DFT results

With HSE06, we obtain for orthorhombic CuGeO3 (Pmma) a site-resolved spin magnetic moment of Cu of 0.76 μ_B.

Calculations on CuSO4 (Pnma) with LDA yield a site-resolved spin magnetic moment of Cu of 0.51 μ_B. When CuSO4 (Pnma) is measured, the ordered moment is 1 μB (powder, for Cu, neutron diffraction).

With r2SCAN, we obtain for inverse spinel CuFe2O4 (Imma) a site-resolved spin magnetic moment of Cu of 0.61 μ_B and a site-resolved spin magnetic moment of Fe of 3.79 μ_B.

With revTPSS, we obtain for monoclinic CuO (C2/c) a site-resolved spin magnetic moment of Cu of 0.47 μ_B. When CuO (C2/c) is measured, the ordered moment is 0.6 μB (monoclinic, for Cu).